First-principles data

DFT (r2SCAN) gives W₂B in I4/mcm a unit-cell parameter a of 5.562 Å and a unit cell dimension c of 4.757 Å. In experiments on it, a = 5.564, c = 4.74 Å (tabulated value quoted from Samsonov et al.).

DFT (r2SCAN) predicts that an Au dopant on a Cu site (site 3 of 4) in Cu₈GaAl₂ in P1̄ (1/24 substitution) has a unit-cell parameter a of 3.738 Å, a b-axis lattice constant of 5.882 Å, a unit cell dimension c of 6.771 Å, a doped-site bond distance d_avg, averaged over the 12 nearest neighbours of 2.666 Å and a relative change in volume per atom of 1.723 %.

DFT (r2SCAN) predicts that Br substituting for S (site 2 of 3) in V5S8 in C2/m (1 in 16) has a unit-cell parameter a of 11.42 Å, a b-axis lattice constant of 6.753 Å, a unit cell dimension c of 8.092 Å, a doped-site bond distance d_avg, averaged over the 3 nearest neighbours of 2.541 Å and a relative change in volume per atom of 3.098 %.

DFT (r2SCAN) predicts that a Li dopant on an Au site in NiAs-type AuSn (1/16 substitution) has a unit-cell parameter a of 4.352 Å, a unit cell dimension c of 5.574 Å, a doped-site bond distance d_avg, averaged over the 8 nearest neighbours of 2.823 Å and a relative change in volume per atom of -0.612 %.

DFT (r2SCAN) gives Li substituting for Pd in BaPdGa6 in P4/mmm (1 in 4) a unit-cell parameter a of 4.503 Å, a unit cell dimension c of 8.011 Å, a doped-site bond distance d_avg, averaged over the 8 nearest neighbours of 2.628 Å and a relative change in volume per atom of 0.577 %.

DFT (r2SCAN) gives Zr substituting for Mg in Mg2Si in Fm-3m (3.85% Zr) a unit-cell parameter a of 6.342 Å, a doped-site bond distance d_avg, averaged over the 4 nearest neighbours of 2.696 Å and a relative change in volume per atom of 0.171 %.

DFT-PBEsol gives a Zr dopant on a Nb site in HfNb₂Fe₉ in R3̄m (1/6 substitution) a unit-cell parameter a of 4.732 Å, a unit cell dimension c of 23.07 Å, a doped-site bond distance d_avg, averaged over the 16 nearest neighbours of 2.856 Å and a relative change in volume per atom of 0.951 %.

DFT (r2SCAN) predicts that a Bi dopant on a Te site (next to 4 Cd) in Mg₃Cd₃Se₄Te₂ in P3m1 (1/8 substitution) has a unit-cell parameter a of 4.370 Å, a unit cell dimension c of 21.62 Å, a doped-site bond distance d_avg, averaged over the 4 nearest neighbours of 2.829 Å and a relative change in volume per atom of 0.128 %.

hybrid DFT (HSE06) predicts that MgHg2ZnS4 in R3m has a unit-cell parameter a of 4.052 Å, a unit cell dimension c of 39.76 Å, a theoretical density of 5.454 g/cc, a nearest-neighbor distance averaged over all atoms of 2.442 Å and a separation of the closest pair of atoms of 2.342 Å.

DFT (r2SCAN) gives a Se dopant on a Te site in KBiSTe in R3m (1/7 substitution) a unit-cell parameter a of 4.321 Å, a unit cell dimension c of 23.42 Å, a doped-site bond distance d_avg, averaged over the 3 nearest neighbours of 2.955 Å and a relative change in volume per atom of -1.288 %.

DFT-PBEsol predicts that Sn₂Si₂Ge₃ in Cm has a unit-cell parameter a of 7.177 Å, a b-axis lattice constant of 4.143 Å and a unit cell dimension c of 23.81 Å.

DFT (r2SCAN) gives Ge substituting for Ga (site 2 of 2) in hexagonal Ga2S3 in P61 (1 in 12) a unit-cell parameter a of 6.486 Å, a unit cell dimension c of 18.26 Å, a doped-site bond distance d_avg, averaged over the 4 nearest neighbours of 2.409 Å and a relative change in volume per atom of 1.172 %.

DFT (r2SCAN) predicts that Zn₃P₂O₈ in P1̄ has a unit-cell parameter a of 4.938 Å, a b-axis lattice constant of 5.147 Å, a unit cell dimension c of 6.496 Å, a theoretical density of 4.409 g/cc, a nearest-neighbor distance averaged over all atoms of 1.635 Å and an average distance between P and its 4 nearest neighbours of 1.541 Å. When Zn3P2O8 (monoclinic) is measured, the density is 4 g/cm³ (288 K).

DFT (r2SCAN) predicts that a Br dopant on a Te site (site 2 of 4) in Cd₅Hg₃Se₂Te₆ in Pmm2 (1/12 substitution) has a unit-cell parameter a of 4.634 Å, a b-axis lattice constant of 18.41 Å, a unit cell dimension c of 6.405 Å, a doped-site bond distance d_avg, averaged over the 4 nearest neighbours of 3.111 Å and a relative change in volume per atom of 1.172 %.

DFT (r2SCAN) predicts that a Ni dopant on a Si site (site 1 of 2) in 4H-SiC (6.25% Ni doping) has a unit-cell parameter a of 3.081 Å, a unit cell dimension c of 10.09 Å, a doped-site bond distance d_avg, averaged over the 4 nearest neighbours of 1.952 Å and a relative change in volume per atom of 0.405 %.

DFT (r2SCAN) predicts that Mn₆B₂Si in Immm has a unit-cell parameter a of 6.648 Å, a b-axis lattice constant of 6.758 Å and a unit cell dimension c of 7.496 Å.

DFT (r2SCAN) predicts that a Ge dopant on a Ga site (site 2 of 2) in InGa₂P₃ in P4̄m2 (1/16 substitution) has a unit-cell parameter a of 3.969 Å, a unit cell dimension c of 16.81 Å, a doped-site bond distance d_avg, averaged over the 4 nearest neighbours of 2.403 Å and a relative change in volume per atom of 0.312 %.

DFT (r2SCAN) predicts that a Cd dopant on an Al site in G-phase MnAl₁₂ (1/24 substitution) has a unit-cell parameter a of 7.454 Å, a doped-site bond distance d_avg, averaged over the 11 nearest neighbours of 2.833 Å and a relative change in volume per atom of 1.438 %.

DFT-PBEsol gives a W dopant on a Ti site in Sc₃Ti₂TaN₆ in C2/m (1/6 substitution) a unit-cell parameter a of 5.308 Å, a b-axis lattice constant of 9.197 Å, a unit cell dimension c of 5.360 Å, a doped-site bond distance d_avg, averaged over the 6 nearest neighbours of 2.175 Å and a relative change in volume per atom of 0.131 %.

rev-vdW-DF2 predicts that a Pb substitutional in α-As (+2.4% equibiaxial strain parallel to (0001), Pb doping level 12.5%) has a unit-cell parameter a of 3.907 Å, a doped-site bond distance d_avg, averaged over the 3 nearest neighbours of 2.802 Å and a relative change in volume per atom of 8.601 %.

DFT (r2SCAN) predicts that Si substituting for In in Zr2InN in P63/mmc (1 in 8) has a unit-cell parameter a of 3.282 Å, a unit cell dimension c of 14.77 Å, a doped-site bond distance d_avg, averaged over the 12 nearest neighbours of 3.152 Å and a relative change in volume per atom of -1.459 %.

DFT (r2SCAN) predicts that Bi2Si3O9 in P63/m has a unit-cell parameter a of 6.836 Å and a unit cell dimension c of 9.518 Å.

DFT (r2SCAN) gives ZnAl₂SeTe₃ in P1 a unit-cell parameter a of 5.936 Å, a b-axis lattice constant of 5.945 Å and a unit cell dimension c of 7.143 Å.

DFT (r2SCAN) predicts that a vanadium dopant on a Ru site in WC-type RuB (1/18 substitution) has a unit-cell parameter a of 2.856 Å, a unit cell dimension c of 2.846 Å, a doped-site bond distance d_avg, averaged over the 6 nearest neighbours of 2.205 Å and a relative change in volume per atom of 0.019 %.

DFT (r2SCAN) predicts that a Br dopant on an O site in BaCu₂O₂ in I4₁/amd (1/12 substitution) has a unit-cell parameter a of 5.734 Å, a unit cell dimension c of 10.47 Å, a doped-site bond distance d_avg, averaged over the 2 nearest neighbours of 2.516 Å and a relative change in volume per atom of 4.505 %.

DFT (r2SCAN) gives Al2CS in P-4m2 a unit-cell parameter a of 3.440 Å and a unit cell dimension c of 5.124 Å.

DFT (r2SCAN) predicts that Sc₆Si₂Te₃Se in P1̄ has a unit-cell parameter a of 3.985 Å, a b-axis lattice constant of 8.123 Å and a unit cell dimension c of 9.039 Å.

r2SCAN+D3(BJ) gives In₂Ga₆AsSe₇ in P1 (long dopant–dopant distance) a unit-cell parameter a of 7.703 Å, a b-axis lattice constant of 7.737 Å, a unit cell dimension c of 16.23 Å and a minimum distance between the two arsenic atoms of 6.281 Å.

hybrid DFT (HSE06) gives ilmenite-type MgGeO3 in R-3 a unit-cell parameter a of 4.936 Å and a unit cell dimension c of 13.75 Å. Experiment gives it a = 4.938, c = 13.743 Å (diffraction).

DFT (r2SCAN) gives an As dopant on a Ta site in cubic KTaO₃ (25% As doping) a unit-cell parameter a of 3.931 Å, a doped-site bond distance d_avg, averaged over the 6 nearest neighbours of 1.892 Å and a relative change in volume per atom of -4.819 %.

DFT (r2SCAN) predicts that a Ga dopant on an Al site (next to 4 P) in Al₄NP₃ in Amm2 (1/24 substitution) has a unit-cell parameter a of 3.673 Å, a b-axis lattice constant of 7.388 Å, a unit cell dimension c of 10.36 Å, a doped-site bond distance d_avg, averaged over the 4 nearest neighbours of 2.278 Å and a relative change in volume per atom of -0.136 %.

DFT (r2SCAN) gives a Si dopant on a Ga site (site 2 of 3) in Sr₂AgGa₄Ge₃ in C222 (1/12 substitution) a unit-cell parameter a of 6.495 Å, a b-axis lattice constant of 6.541 Å, a unit cell dimension c of 10.21 Å, a doped-site bond distance d_avg, averaged over the 4 nearest neighbours of 2.563 Å and a relative change in volume per atom of -0.300 %.